DFT (PBEsol) gives hexagonal Li3Sb (+3.6% biaxial (0001) strain at constant perpendicular cell length) a nearest-neighbor distance averaged over all atoms of 2.739 Å, a shortest Sb–neighbor distance in the first coordination shell of 2.777 Å and a maximum distance from Sb to its first-shell neighbors of 3.088 Å. hybrid DFT (HSE06) gives TiRhCoZn in F-43m a Poisson's ratio (Hill) of 0.271, a polycrystalline longitudinal elastic wave velocity vl of 6.311 km/s, a transverse elastic wave velocity in the polycrystal of 3.536 km/s and an elastic Debye temperature θD of 499.7 K. DFT (PBEsol) gives Ge2Te in C2/m a crystal density of 5.700 g/cm3, a nearest-neighbor distance averaged over all atoms of 2.573 Å, a unit-cell parameter a of 15.10 Å, a b of 3.943 Å, a c of 10.82 Å and an interaxial angle β in the conventional cell of 99.37 degrees. DFT (PBEsol) predicts that Mg2Be3SSe4 in R3m has an E_form of -0.91 eV atom⁻¹. mBEEF gives NbV3Rh12 in Im-3m an electronic density of states near the Fermi level (within about 0.4 eV) of 0.597 states/eV per atom. PET-OMat-S+D3(BJ) (machine-learned potential) predicts that NaBe2Zn2P3 in R3m (R3m configuration, 50% heteroatomic pairs) has an E_form of -0.24 eV atom⁻¹. DFT (LDA) gives BaRuPF in P4/nmm an electronic density of states near the Fermi level (within about 0.2 eV) of 0.305 states/eV per atom. vdW-DF-C09 predicts that TaMoReSe6 in Cm (+1.5% shear, axes [001] and [010]) has a calculated band gap of 0.51 eV. DFT (r2SCAN) gives RuAgF6 in R-3 (uniaxial [0001] strain of -1.2%) (remark: doubtful) a hole conductivity effective mass (directional harmonic mean) of 1.447 m_0. rev-vdW-DF2 predicts that BiAs2InSe2Te4 in Pm has an atomic volume of 29.0 A^3/atom. DFT (PBEsol) predicts that BaSrCaFeO6 in I-4m2 has an atomic volume of 13.2 A^3/atom. PBEsol+DMFT gives WMo3 in Fm-3m (under 5 GPa) a largest paramagnetic-state d-shell local moment at long times of 0.074 Bohr magnetons, a max. instantaneous d moment of 1.741 Bohr magnetons and a m*/m_band of 1.074. r2SCAN+SOC gives MgTiRh4Zn2 in I-4m2 (remark: doubtful: it includes the strain energy of another functional's geometry) an E_form of -0.67 eV atom⁻¹. EV93 gives Ti6NbAl5 in P2/m (at 16 GPa) an electronic density of states near the Fermi level (within about 0.4 eV) of 0.735 states/eV per atom. mBEEF gives K2Al2Se3S in Pm (using the Rb2Al2Se3S cell parameters) a median optical transition energy E_med of 7.131 eV. SOGGA predicts that Zr4Ti4CuAg3 in I4mm has an E_form of -0.06 eV atom⁻¹. LAK gives CrPtPdNi in P2/m ((010) plane strained biaxially by +1.6%) an electronic density of states near the Fermi level (within about 0.4 eV) of 0.756 states/eV per atom, a spin polarisation in the vicinity of the Fermi level of -13.40 % and a max. atomic spin moment ms of 3.539 Bohr magnetons. r2SCAN-L gives B1 CdO an electronic density of states near the Fermi level (within about 0.2 eV) of 0.182 states/eV per atom and an average Fermi velocity of 1.995 10⁵ m/s. PET-MAD-S 1.6 (machine-learned potential) predicts that BeCu2SiTeSe3 in P1 has an E_form of -0.43 eV atom⁻¹. In experiments on unstrained UPd2Si2 (I4/mmm), the ordered moment is 1.96 μB (powder, for U, 4.2 K, neutron diffraction). LDA (VWN) predicts that UPd2Si2 in I4/mmm ((001) plane strained biaxially by +3.6%) has an electronic density of states near the Fermi level (within about 0.4 eV) of 1.638 states/eV per atom and a max. atomic spin moment ms of 1.879 Bohr magnetons. SevenNet-0 (machine-learned potential) gives FeRu3Al12 in Amm2 (-0.75% biaxial strain in the (001) plane) a total energy per atom referenced to zero strain of 0.663 meV atom⁻¹ and a ⟨σ∥⟩ (tension positive) of -0.816 GPa. PET-MAD-S 1.6 (machine-learned potential) predicts that Li4CuBr5 in R3m (remark: without LO-TO splitting) has a highest phonon wavenumber at q = 0 (without LO–TO splitting) of 370 1/cm. B3LYP predicts that MoS3 in Pnma ((001) plane strained biaxially by +1.2%) has a calculated band gap of 1.92 eV. DFT (LDA) gives AgPAsN in P1 (remark: doubtful: it includes the strain energy of another functional's geometry) an energy relative to the I212121 ordering of 56.58 meV atom⁻¹. optB88-vdW gives Ti4CdSb in P-6m2 an electronic density of states near the Fermi level (within about 0.2 eV) of 1.050 states/eV per atom. DFT (r2SCAN) predicts that Mn6RuPd in Pm-3 (remark: not the ground state; doubtful) has an atomic volume of 14.8 A^3/atom. PET-OMat-S (machine-learned potential) predicts that Ir3Pd in Pmmn has an atomic volume of 14.7 A^3/atom. PBEsol+D3(BJ) gives In4Ga2P3As3 in P-4m2 a calculated minimum vertical band gap of 0.156 eV. As measured, SiO2 (P3221) at ambient pressure has a volume of 12.55 Å³/atom (diffraction). DFT (r2SCAN) predicts that SiO2 in Ama2 (under 4 GPa) has an atomic volume of 13.4 A^3/atom. DFT (r2SCAN) gives TiGeO4 in I-4 (using the SiGeO4 cell parameters) an elastic stiffness c33 of 34.33 GPa, an elastic stiffness c44 of 4.99 GPa, a Poisson's ratio (Hill) of 0.374, a polycrystalline longitudinal elastic wave velocity vl of 3.238 km/s, a transverse elastic wave velocity in the polycrystal of 1.454 km/s and an elastic Debye temperature θD of 196.5 K. DFT (PBEsol) gives Sr5CaCd4 in P4/mmm an electronic density of states near the Fermi level (within about 0.2 eV) of 0.803 states/eV per atom. DFT (LDA) predicts that WTi5ZrN7 in R3m (remark: doubtful: it includes the strain energy of another functional's geometry) has an E_form of -2.13 eV atom⁻¹.